Simulation summary

* Al2Ir2Fe2CrTi (P-4m2, tetragonal): SevenNet-l3i5 (machine-learned potential) (remark: not the ground state; without LO-TO splitting) highest phonon wavenumber at q = 0 (without LO–TO splitting) 332 cm^-1
* cubic perovskite FeBaO3: LDA+U calculated bandgap 0.00 eV
* Mo4Ti5 (P-3m1, trigonal): DFT (PBEsol) cell volume per atom 15.6 Å³ per atom
* MnK2F4 (Fmmm, orthorhombic): DFT (PBEsol) (remark: doubtful) calculated bandgap 1.99 eV
* BiScO3 (C2/m, monoclinic): WC cell volume per atom 14.2 Å³ per atom [measured: BiScO3 (C2): volume = 13.73 Å³/atom (diffraction)]
* γ-Li3PO4, (010) plane strained biaxially by +2%: DFT (PBEsol) (remark: without LO-TO splitting) highest phonon wavenumber at q = 0 (without LO–TO splitting) 1114 cm^-1 [measured: unstrained Li3PO4 (Pnma): highest zone-centre phonon = 1153 cm⁻¹ (powder, infrared absorption)]
* Ba4SnGe3O12 (P1): vdW-DF2 calculated bandgap 2.98 eV
* AlSnBa2 (R3m, rhombohedral): PET-OMat-S (machine-learned potential) elastic tensor component C11 41.07 GPa, elastic tensor component C12 10.31 GPa, elastic tensor component C13 3.75 GPa, elastic tensor component C33 -45.60 GPa, elastic tensor component C44 -16.47 GPa